DFT results

We ran r2SCAN meta-GGA on CuFe in P-6m2 (-1% biaxial strain in the (10-10) plane) and found that its magnetization M is 1.4 μ_B/atom. Experimentally, unstrained CuFe (alloy, Fm-3m) has a saturation moment per atom of 1.162 μB (0 K, saturation magnetization). When tetragonal In5Te3S2 in I4/mmm (ε_[100] = -1.5%, uniaxial) is calculated with PBE+D4, the near-Fermi-level density of states (DOS, window half-width ≈ 0.2 eV) is 0.386 states/eV per atom. When monoclinic MnFe2Ni3 in P2/m is calculated with AM05, the near-Fermi-level density of states (DOS, window half-width ≈ 0.2 eV) is 1.021 states/eV per atom, the spin polarisation of the electronic states near the Fermi level is 23.13 % and the largest atomic spin magnetic moment is 2.432 μ_B. We ran PET-OMat-S (machine-learned potential) on Pd5IrGeSi2 in Amm2 and found that its bulk modulus K is 168 GPa. When tetragonal Sr2HfSnO6 in I4/m (+2% strain along [110], no Poisson relaxation) is calculated with SevenNet-0+D3(BJ) (machine-learned potential), the lowest Γ-point phonon frequency excluding acoustic modes (imaginary reported as negative) is -93.89 cm⁻¹. We ran r2SCAN meta-GGA on monoclinic InSe in C2/m (remark: doubtful: it includes the strain energy of another functional's geometry) and found that its ΔE relative to R3m is 39.25 meV/atom. When cubic strontium disilicide is calculated with DFT (PBEsol), the bulk modulus K is 62 GPa. As measured, it has a bulk modulus of 50.3 GPa (SrSi2 type). We ran GW (G₀W₀@PBE) on 1T-tin(IV) selenide in P-3m1 and found that its calculated minimum vertical band gap is 1.349 eV. In experiments on it, the smallest direct gap is 1.97 eV (CdI2 type, single crystal, 77 K, allowed direct transitions, optical absorption edge). When orthorhombic HAuO2 in Pmn21 is calculated with MACE-MPA-0 (machine-learned potential) (remark: doubtful: it relaxed to a cell whose proportions differ from the given one's by over 8%), the volume per atom is 15 Å3/atom. When a 2D form of HfTe2 (hafnium ditelluride) is calculated with DFT (PBE), the average nearest-neighbor distance is 2.898 Å, the distance between the outermost atomic planes is 3.534 Å, the unit-cell edge length a is 3.978 Å and the mean distance d_avg of the 3 nearest atoms from the Te site is 2.898 Å. When orthorhombic BaCaPI in Pmm2 is calculated with HSE06 hybrid DFT, the calculated bandgap energy is 1.3 eV. We ran MACE-MPA-0 (machine-learned potential) on YSc2N3 in P-3m1 and found that its Hill-averaged shear modulus GH is 145.7 GPa, its E_VRH is 346.8 GPa, its elastic stiffness constant C11 is 379.6 GPa, its elastic stiffness constant C12 is 90.79 GPa, its elastic stiffness constant C13 is 86.88 GPa and its elastic stiffness constant C33 is 392.3 GPa.